Compound & Symmetry & Theory & Remark & Result & experimental value \\
\hline
CsAgF$_4$ & I4/mcm, tetragonal & HSE06 & - & computed least direct gap 4.13 eV & - \\
PbLuCuS$_3$ & Cmcm, orthorhombic & HSE06 & - & computed least direct gap 2.62 eV & - \\
Ca$_4$Y$_3$Ir$_3$ & Im$\bar{3}$m, cubic & r2SCAN & - & energy of formation -0.47 eV/atom & - \\
K$_3$Ni$_4$Cr$_2$F$_{18}$ & C2, monoclinic & r²SCAN+U+rVV10 & - & density 3.35 g/cm³; energy above competing phases 65 meV/atom & - \\
Li2ZnAl2S5 & C2 & r2SCAN & - & volume 19.7 Å³/atom & - \\
Mo$_2$N$_2$ICl$_5$ & P$\bar{1}$, triclinic & r²SCAN+D4 & - & density 3.31 g/cm³; energy above competing phases 111 meV/atom & - \\
Cs2WS4 & Ama2 & r²SCAN+rVV10 & - & energy of formation -1.15 eV/atom & - \\
CsFeGeO4 & Cc & r2SCAN & - & density 4.24 g/cm³; energy above competing phases 6 meV/atom; cohesive energy 4.79 eV/atom & - \\
Pb2CdF6 & P-62m & HSE06 & - & energy of formation -2.31 eV/atom & - \\
HoS & Fm$\bar{3}$m, cubic & r²SCAN+rVV10 & - & volume 20.3 Å³/atom & volume = 20.36 Å³/atom (diffraction) \\
Y$_4$Ni$_2$Ge$_3$Si$_3$ & P6/mmm, hexagonal & r2SCAN & - & volume 19.0 Å³/atom & - \\
perovskite CaZrS$_3$ & - & r2SCAN & the crystal is unstable & energy to give off solid S 0.80 eV per S atom & - \\